DFT results

PBEsol+SOC gives TiCu7 [Fm-3m] (on the lattice of TiIr7) an electronic DOS in a window of about ±0.2 eV centered on the Fermi energy of 0.814 states/eV per atom and a highest atom-resolved orbital moment mL in absolute value of 0.010 μB.
r2SCAN+D3(BJ) predicts that W3MoS3Se5 [No. 156] (+2% biaxial strain in the (0001) plane, other dimensions held) has a frequency of the lowest Γ-point optical mode (negative values denote imaginary frequencies) of 15.28 cm-1.
DFT-LDA gives α-titanium a basal-plane ρλ of 12.23 10⁻¹⁶ Ω m² and a ρλ along the c-axis of 9.784 10⁻¹⁶ Ω m².
vdW-DF predicts that PbGe8Si3 [No. 156] (+2.25% shear strain between [1-100] and [11-20]) has a strain energy of 1.297 meV per atom and a shear stress component of 0.718 GPa.
r2SCAN meta-GGA predicts that Co3Ga2Ge [No. 65] (+2.4% shear strain between [100] and [001]) (remark: doubtful: two programs disagree under PBEsol) has a distance from Co to its farthest first-shell neighbor of 2.972 angstrom.
DFT (PBEsol) gives YGa2Si2 [No. 12] a ΔHf of -0.27 eV per atom.
RPA@r2SCAN predicts that Rb2LiAsF6 [No. 225] has a ΔHf of -2.65 eV per atom.
r2SCAN meta-GGA predicts that Hg4S2SeTe [No. 82] has a frequency of the lowest Γ-point optical mode (negative values denote imaginary frequencies) of 15.67 cm-1.
PET-MAD-S 1.6 (machine-learned potential) gives AlB2P2Sb [P3m1] a Voigt–Reuss–Hill shear modulus of 74.82 GPa, an E_VRH of 180.1 GPa, a c11 of 201.7 GPa, a c12 of 48.51 GPa, a c13 of 39.03 GPa and a c33 of 257.2 GPa.
r2SCAN meta-GGA gives Al3NPAs [Imm2] (-3% biaxial strain in the (001) plane) an atomic volume of 16.6 A^3/atom.
rigid-ion Morse (force field) gives tetragonal zirconium oxide (+1.5% shear strain between [100] and [001]) (remark: doubtful) a strain energy of 0.862 meV per atom and a shear stress component of 1.659 GPa.
vdW-DF3-opt1 gives Al3SbS4Se2 [Cm] an atomic volume of 25.2 A^3/atom.
Experimentally, In (I4/mmm) has a volume of 26.02 Å³/atom (diffraction). HISS predicts that hcp indium metal has an atomic volume of 26.6 A^3/atom.
DD-RSH-CAM gives ScAlF6 [No. 225] (on the lattice of YAlF6) a calculated bandgap energy of 14.12 eV.
DFT (PBEsol) gives Al3InSe4 [No. 221] (+0.8% uniaxial strain along [110]) a strain energy of 0.196 meV per atom and a uniaxial stress (tension positive) of 0.335 GPa.
evGW0@PBEsol gives TlGaSSe [No. 12] a calculated bandgap energy of 0.95 eV.
HISS gives Ag2ZnSiS4 [I-4] (-0.8% uniaxial strain along [110]) an atomic volume of 20.8 A^3/atom.
PET-OMat-S (machine-learned potential) predicts that GaAl2BSb4 [No. 160] has a frequency of the lowest Γ-point optical mode (negative values denote imaginary frequencies) of 41.04 cm-1.
PET-OMAD-S (machine-learned potential) gives TlSiP [R3m] a c44 of 25.93 GPa, a Hill-averaged Poisson ratio of 0.294, a polycrystalline longitudinal sound velocity of 4.091 km s⁻¹, a shear sound speed (polycrystalline) of 2.208 km s⁻¹ and a Debye temperature derived from elastic moduli of 253.0 K.
DFT (PBEsol) gives MgAg2SiSe4 [No. 82] a conduction-band effective mass of 0.13 mₑ.
SevenNet-0 (machine-learned potential) predicts that AlGa2B2P5 [No. 44] has a Voigt–Reuss–Hill shear modulus of 35.84 GPa, an E_VRH of 94.74 GPa, a frequency of the highest optical mode at Γ in the computed cell of 575.9 cm-1, a ΔE_mix vs. Imm2 Al3B2P5 and Imm2 Ga3B2P5 of -2.664 meV per atom, a Hill-averaged Poisson ratio of 0.322 and a Vickers hardness HV from an empirical formula of 5.413 GPa.
r2SCAN meta-GGA predicts that Nb2TiMo [No. 225] has a calculated bandgap energy of 0.00 eV.
BLYP predicts that AgAuCd2Ga2Te6 [No. 1] has a ΔHf of -0.35 eV per atom.
r2SCAN meta-GGA predicts that AgCuIn2Te4 [I-4] (at 3 GPa) has a frequency of the lowest Γ-point optical mode (negative values denote imaginary frequencies) of 33.08 cm-1.
When SrZnO2 (Pnma) is measured, the band gap is 3.95 eV (nanostructure, optical absorption edge). DD-r2SCANH predicts that strontium zincate [No. 62] has a calculated smallest valence-to-conduction band gap at the same k-point of 5.020 eV.
rVV10 predicts that ZrN2O6F2 [No. 164] has an atomic volume of 11.9 A^3/atom.
HSE06 hybrid DFT gives SnCd4Se5 [No. 82] an a-axis length of 9.884 angstrom, a length of lattice vector c of 6.289 angstrom, a theoretical density of 5.207 g/cc and a mean nearest-neighbour distance of 2.691 angstrom.
As measured, unstrained BeTe (zinc blende, F-43m) has a smallest direct gap of 4.1 eV (300 K, optical reflection). DFT-LDA gives BeTe [F-43m] (-0.75% uniaxial strain along [001]) a calculated smallest valence-to-conduction band gap at the same k-point of 3.571 eV.
DFT-LDA predicts that Hf3Se2 [I4/mmm] has a calculated bandgap energy of 0.00 eV.
HSE06 hybrid DFT predicts that Sr4SnTe5 [No. 139] (+1.5% uniaxial strain along [001]) has a calculated bandgap energy of 1.20 eV.
DFT (PBEsol) predicts that Li3CeBi2 [No. 164] (+1.5% biaxial strain in the (10-10) plane, other dimensions held) (remark: without LO-TO splitting) has a highest-frequency Γ mode without LO–TO splitting of 361 cm-1.
SevenNet-0 (machine-learned potential) predicts that Nb2PdC [R-3m] has a frequency of the lowest Γ-point optical mode (negative values denote imaginary frequencies) of 92.97 cm-1.